Calculated properties

crystal	symmetry	system	method	result	measured
Ge1 S3 Tl4	P21/m	-	HSE06	computed lowest direct bandgap 1.01 eV	-
Pd6AsS	Pmc21	(001) surface	RPBE	DFT-RPBE adsorption energy Ead of molecularly adsorbed H2 -0.19 eV	-
MgPt2Al2	P-3m1	-	r2SCAN	magnetic moment 0.00 μB per atom	-
Co2 Sn1 Te1 Ti2	I-42d	(110) surface, spin-restricted	r2SCAN	ionization potential 4.29 eV	-
hcp Zn	P63/mmc	(0001) surface	r2SCAN	work function Φ 4.11 eV	work function 4.4 eV (single crystal, (0001) face, photoemission)
LaYB2O6	P-1	(11-1) surface	r2SCAN	specific surface energy 1.05 J m⁻²	-
Co39 Ni40	I4/m	-	r2SCAN	bulk modulus B0 218 GPa	-
Ra4Nb6O13	I4/mmm	-	PBEsol	rigidity modulus 78 GPa; tensile modulus 200 GPa	-